BLYP run on anatase hafnia, (110) face, 5.6 Å film finished: computed band gap = 4.0 eV [observed: bulk HfO2 (phase not stated): band gap 5.65 eV (indirect)]
LDA run on PtBi2 [I4/mmm] finished: computed band gap = 0.0 eV [observed: PtBi2 (β, Pa-3): band gap 0 eV (a metal, no gap)]
PBEsol run on Fe2TeSO8F2 [C2] (remark: not the ground state; doubtful) finished: computed band gap = 0.4 eV
PBE run on zinc(II) selenide (ZnSe), thin (110)-oriented layer, about 12 Å thick, with Te for the outermost Se finished: computed band gap = 1.4 eV
optB88-vdW run on TiSSe [P3m1, No. 156], nanosheet, 5 layers finished: computed band gap = 0.0 eV
r²SCAN run on silicon carbide (SiC) [Ama2, No. 40], (100) face, 5.7 Å film finished: computed band gap = 0.0 eV [observed: bulk SiC (α, P63mc): band gap 3.03 eV (0 K)]
LDA run on nickel disilicide (NiSi2), thin (111)-oriented layer, about 9 Å thick, with W for the outermost Si finished: computed band gap = 0.0 eV
PBE+U run on B4 zinc(II) oxide, (10-10) face, 5.6 Å film finished: computed band gap = 1.8 eV [observed: bulk ZnO (adamantine, P63mc): band gap 3.3 eV (300 K)]
PBE+D3(BJ) run on ordered Cd0.5Zn0.5Br2 [C2/m, No. 12], nanosheet, 1 layer finished: computed band gap = 3.3 eV
HSE06@PBE run on PbSnS2 [Amm2], (010) surface, 6.1 Å film finished: computed band gap = 1.3 eV [observed: bulk PbSnS2 (Pnma): optical gap 1.05 eV]
RPBE run on hcp cadmium metal finished: computed band gap = 0.0 eV [observed: band gap 0 eV (a metal, no gap)]
LDA run on ordered Si0.5Ge0.5 [P-6m2, No. 187] finished: computed band gap = 0.3 eV [observed: Si0.5Ge0.5 (alloy, amorphous): optical gap 1.45 eV (film, hydrogenated a-Si,Ge:H, about 50 at.% Ge, glow discharge, Tauc plot)]
PBE run on ordered Sn0.5Si2Ge0.5C2 [Cm, No. 8] finished: computed band gap = 0.0 eV
LDA run on α-PbO2-type germania [Pbcn, No. 60] finished: computed band gap = 1.9 eV [observed: GeO2 (rutile, P42/mnm): band gap 4.68 eV (10 K, optical absorption)]
PBEsol run on InGa2Al2P2As3 [Pm] finished: computed band gap = 0.7 eV
HSE06 run on YSc3AlN5 [Cm] finished: computed band gap = 1.3 eV
PBEsol run on FeNiB2 [Pmn21], (100) surface, 4.6 Å film (remark: doubtful) finished: computed band gap = 0.0 eV
HSE06 run on In2SbCl [P-6m2, No. 187], nanosheet, 3 layers finished: computed band gap = 0.0 eV
PBE run on Sn4RbP3O12 [F-43c, No. 219] finished: computed band gap = 3.9 eV
LDA (VWN) run on niobium diboride (NbB2), thin (11-20)-oriented layer, about 9 Å thick, with W for the outermost Nb finished: computed band gap = 0.0 eV
PBE run on Sn2CsCl5 [I4/mcm, No. 140] finished: computed band gap = 3.1 eV
rVV10 run on MoSSe [P-3m1, No. 164], nanosheet, 1 layer finished: computed band gap = 1.7 eV [observed: MoSSe (P3m1): band gap 1.96 eV (film, 1 layer, 13 K, scanning tunnelling spectroscopy)]
PBEsol run on Co2FeMn [P4mm, No. 99], (110) face, 3.4 Å film finished: computed band gap = 0.0 eV
LDA run on alpha-vanadium(V) oxide [Pmmn, No. 59] finished: computed band gap = 1.7 eV [observed: optical gap 2.11 eV (orthorhombic Pmmn, powder, 300 K, UV-vis diffuse reflectance)]